Computed values

rev-vdW-DF2 run on bismuth manganese sulfide (BiMnS3) (C2/m, #12), +2.25% biaxial strain in the (010) plane, other dimensions held finished: highest spin magnetic moment among all atomic sites = 2.635 μ_B, elastic strain energy = 4.574 meV per atom, avg. in-plane stress (+ = tension) = 1.576 GPa
PBEsol+U run on GaCrS2I2, sheet finished: highest spin magnetic moment among all atomic sites = 3.299 μ_B
r²SCAN run on CoFeP2O8 (P2_1/m, #11) finished: highest spin magnetic moment among all atomic sites = 4.160 μ_B
PBE run on ScBi2FeO6 (R3), -0.5% biaxial strain in the (0001) plane finished: highest spin magnetic moment among all atomic sites = 3.928 μ_B, elastic strain energy = 0.603 meV per atom, avg. in-plane stress (+ = tension) = -1.251 GPa
PBE run on VAsCl, sheet finished: highest spin magnetic moment among all atomic sites = 0.813 μ_B
PBE+U run on copper magnesium tungsten oxide (Cu2MgWO6) (R3, #146) finished: highest spin magnetic moment among all atomic sites = 0.649 μ_B
PBEsol run on vanadium selenide (VSe) (Cmcm, #63), +2.25% shear strain between [010] and [001] finished: highest spin magnetic moment among all atomic sites = 2.009 μ_B, elastic strain energy = 2.996 meV per atom, shearing stress (τ) = 2.542 GPa
PBE+U run on lithium yttrium manganese oxide (Li2Y2Mn3O10) (I4/mmm, #139) finished: highest spin magnetic moment among all atomic sites = 3.050 μ_B
r²SCAN run on barium cobalt gallium oxide (Ba2CoGaO5) (Ima2, #46) finished: highest spin magnetic moment among all atomic sites = 2.700 μ_B
LDA run on rhombohedral CrBr3 finished: highest spin magnetic moment among all atomic sites = 3.270 μ_B; vs measured: ordered moment 2.74 μB (rhombohedral layered, for Cr, 6 K, neutron powder diffraction)
r²SCAN run on K4NaMnO4 (Pmmn) finished: highest spin magnetic moment among all atomic sites = 3.600 μ_B
r²SCAN run on ZnFeS3O8 (C2, #5) finished: highest spin magnetic moment among all atomic sites = 3.670 μ_B
HSE06 run on CrTaSe4 (Cmmm) finished: highest spin magnetic moment among all atomic sites = 3.059 μ_B
LDA+U run on manganese bismuth selenide (MnBi2Se4), sheet finished: highest spin magnetic moment among all atomic sites = 4.478 μ_B
r²SCAN run on Mn2V2O3F9 (P1, #1) finished: highest spin magnetic moment among all atomic sites = 3.830 μ_B
PBE run on potassium nickel arsenide (K2NiAs2) (Cmcm, #63) finished: highest spin magnetic moment among all atomic sites = 0.000 μ_B